DFT results

Calculations on ordered W0.5Mo0.5Se2 (Pmmn, No. 59) (-0.5% uniaxial deformation along [010]) with GFN1-xTB (tight binding) (remark: without LO-TO splitting) yield a highest zone-center phonon of 306 cm⁻¹.

With DFT (PBEsol), we obtain for a sheet of SnO (remark: without LO-TO splitting) a highest zone-center phonon of 523 cm⁻¹.

With DFT (PBE), we obtain for wurtzite CdSe (P63mc) (remark: without LO-TO splitting) a highest zone-center phonon of 173 cm⁻¹.

Calculations on TiW (P21/m) (+1% biaxial strain in the (001) plane) with EAM (force field) (remark: without LO-TO splitting) yield a highest zone-center phonon of 300 cm⁻¹.

With MACE-MPA-0 (machine-learned potential), we obtain for hcp Mg (P63/mmc) (+1.5% uniaxial strain along [11-20]) (remark: without LO-TO splitting) a highest zone-center phonon of 223 cm⁻¹. In experiments on unstrained Mg (hcp, P63/mmc), the highest zone-centre phonon is 7.23 THz (290 K, Γ3+ mode, from force-constant fit to measured phonon data).

Calculations on TiO2 (P42/nmc, No. 137) (using the ZrO2 cell parameters) with DFT (PBE) (remark: without LO-TO splitting) yield a highest zone-center phonon of 547 cm⁻¹. When unstrained TiO2 (rutile, P42/mnm) is measured, the highest zone-centre phonon is 826 cm⁻¹ (Raman).

With GFN1-xTB (tight binding), we obtain for InGa3N3As (P3m1) (remark: without LO-TO splitting) a highest zone-center phonon of 483 cm⁻¹.

Calculations on LaYSc2O6 (P-3m1, No. 164) with MACE-MPA-0 (machine-learned potential) (remark: without LO-TO splitting) yield a highest zone-center phonon of 676 cm⁻¹.

Calculations on PbSi9 (I-4) with PET-OMat-S (machine-learned potential) (remark: without LO-TO splitting) yield a highest zone-center phonon of 488 cm⁻¹.

Calculations on AsF5 (I4/m, No. 87) (external pressure of 0.5 GPa) with PBE+D3(BJ) (remark: without LO-TO splitting) yield a highest zone-center phonon of 735 cm⁻¹.

With PET-OMat-S+D3(BJ) (machine-learned potential), we obtain for WMoS3Te (P3m1, No. 156) ((0001)-plane biaxial strain: +1.5%) (remark: without LO-TO splitting) a highest zone-center phonon of 442 cm⁻¹.

Calculations on Zr4N4SO (Cm, No. 8) with SevenNet-0+D3(BJ) (machine-learned potential) (remark: without LO-TO splitting) yield a highest zone-center phonon of 694 cm⁻¹.